Computed values

- barium copper sulfide (BaCu₂S₂) in I4₁/amd, -1% biaxial strain in the (001) plane: r2SCAN volume 24.7 Å³ per atom [observed: unstrained BaCu2S2 (Pnma): volume = 19.51 Å³/atom (diffraction)]
- AuPt2Zn in I-4m2, -1% biaxial strain in the (001) plane: PBEsol lowest optical phonon at the zone centre (negative if imaginary) 91.45 cm⁻¹
- GeNb₂SiSb₂ in P4̄m2: PET-OMat-S (machine-learned potential) shear modulus (Hill average) 75.93 GPa, Young's modulus (Hill average) 188.7 GPa, elastic constant C11 182.9 GPa, elastic constant C12 91.09 GPa, elastic constant C13 82.31 GPa, elastic constant C33 225.8 GPa
- BiN₂F₅ in Immm: DSH+SOC calculated band gap 7.88 eV
- calcium iridium rhodium nitride (Ca₂IrRhN₂) in Pmmm: r2SCAN (remark: without LO-TO splitting) highest zone-center phonon frequency 903 cm⁻¹
- lithium tin iodide (LiSn₂I₅) in C2, +2% uniaxial strain along [100]: PBEsol static dielectric constant 29.2
- Ta-W-Pt compound Ta₆WPt in I4/mmm: HSE06 volume 17.3 Å³ per atom
- yttrium carbide (Y₃C₂) in R3̄m: HSE06+D3(BJ) formation energy -0.42 eV per atom
- RbSnAs in R3m: MACE-MPA-0 (machine-learned potential) shear modulus (Hill average) 15.30 GPa, Young's modulus (Hill average) 37.94 GPa, elastic constant C11 50.28 GPa, elastic constant C12 13.21 GPa, elastic constant C13 12.28 GPa, elastic constant C33 43.30 GPa
- LaZnAsN in R3m: BLYP density of states within about 0.2 eV of the Fermi level 0.719 states/eV per atom, mean Fermi velocity 2.734 10⁵ m/s
- Rb₂NaRhI₄Br₂ in C2/m: r2SCAN+D3(BJ) highest zone-centre vibration of the computed cell 242.0 cm⁻¹, energy of mixing from Rb2NaRhBr6 and Rb2NaRhI6 in the P-3m1 structure -3.121 meV/atom
- lead telluride (PbTe₂) in I4/mcm: LAK calculated band gap 0.00 eV
- full-Heusler HfCo₂Ga: HSE06 (remark: doubtful) formation energy -0.50 eV per atom
- Ga4TeSeS2 in R3m: HSE06+D3(BJ) (remark: without LO-TO splitting) highest zone-center phonon frequency 338 cm⁻¹
- lithium selenide (Li₅Se) in P6̄2m: PBEsol formation energy -0.45 eV per atom
- ZnInGaHfN₄ in Pm: PET-OMAD-S (machine-learned potential) shear modulus (Hill average) 53.93 GPa, Young's modulus (Hill average) 144.1 GPa, Poisson's ratio (Hill average) 0.336, longitudinal speed of sound in a polycrystal 5.385 km/s, transverse speed of sound in a polycrystal 2.676 km/s, elastic Debye temperature 376.9 K
- lead cadmium selenide (PbCd₃Se₄) in Cm: HSE06 calculated band gap 1.56 eV
- CoIr2NiSi2 in I-4: r2SCAN+rVV10 volume 13.4 Å³ per atom
- Ti-Mo-Ag-Al compound Ti₃Mo₃AgAl in R3: PET-MAD-S 1.6 (machine-learned potential) (remark: without LO-TO splitting) highest zone-center phonon frequency 330 cm⁻¹
- Sr3Sc2O5Se in P4/mmm: r2SCAN+D3(BJ)-ATM (remark: doubtful) hole mass (harmonic mean over directions) 1.034 m_e
- Ca3SnTe4 in I-42m: HSE06 calculated band gap 1.73 eV
- MgSnN2 in I41/amd: r2SCAN (remark: doubtful) formation energy -0.41 eV per atom
- francium strontium fluoride (FrSr₂F₅) in I4/mmm: MS0 formation energy -3.52 eV per atom
- spinel CuGa₂O₄ in Fd3̄m: r2SCAN+D3(BJ)-ATM (remark: doubtful: the cell's symmetry or starting geometry may have kept it from a lower structure) volume 10.2 Å³ per atom